Computed values

Ag3VO4 (#2), biaxially strained by +3% in the (001) plane; PET-OMAD-S (machine-learned potential); energy relative to the unstrained cell 4.242 meV/atom; mean in-plane stress, positive in tension 1.598 GPa
B33 ZrNi, at 10 GPa; DFT-PBEsol; density of states within about 0.2 eV of the Fermi level 0.703 states/eV per atom; mean Fermi velocity 3.163 10⁵ m/s; melting point 1605 K [experiment: ZrNi (Cmcm) at ambient pressure: melting point 1513 K (solidus and liquidus determinations)]
Cu (Fm-3m), +2% uniaxial strain along [111]; GFN1-xTB (tight binding); energy relative to the unstrained cell 0.718 meV/atom; uniaxial stress, positive in tension 0.990 GPa
In2SeS (#31), +1.6% (001) biaxial strain, out-of-plane dimension fixed; HSE06@PBE; calculated band gap 1.98 eV
PdAuAg6 (#123); LAK; volume 18.9 Å³ per atom
MnFeP (#129); DFT-PBEsol; density 6.982 g/cm³; mean distance to the nearest neighbour 2.218 Å; lattice constant a 3.488 Å; lattice constant c 5.541 Å; mean distance from the P site to its 9 nearest neighbours 2.358 Å
K5AgS3 (#189), biaxially strained by +0.5% in the (0001) plane; HSE06@PBE; calculated band gap 2.06 eV
Sc2InAlN4 (#65); LAK (remark: doubtful); mean electron mass 0.37 electron masses